Calculated properties

crystal  symmetry  case  method  remark  cell volume per atom [A^3/atom]  lab value
ZrZnIn2  P4/mmm  at 1.5 GPa  DFT (PBEsol)  -  19.2  -
Ta5Cr  C2/m  -2% uniaxial strain along [001]  HSEsol  -  16.6  -
Mg2HfZn3  P4/mmm  -  r2SCAN+SOC  -  17.3  -
2H-ZnSe  -  -  Stillinger-Weber (force field)  -  22.8  volume 22.39 Å³/atom (diffraction)
CoWN2  P6_3mc  -  DFT-LDA  not the ground state; doubtful  9.6  -
P8Se3S  Cm  -  rVV10  -  22.0  -
Mg4ZnS3Se2  R3m  -  PET-OMat-S (machine-learned potential)  -  24.0  -
Cu2SbTe  P-6m2  -  DFT (PBEsol)  -  19.3  -